Q: What does r2SCAN give for orthorhombic Ni2Fe [No. 71]?
A: The net magnetic moment μ is 1.41 Bohr magnetons per atom.
In the lab, Ni2Fe (alloy, Fm-3m) shows a saturation moment per atom of 1.444 μB (2 K, SQUID).

Task: estimate the HSEsol result for CuCd8In15Br32 [Cm].
Answer: net magnetic moment μ 0.00 Bohr magnetons per atom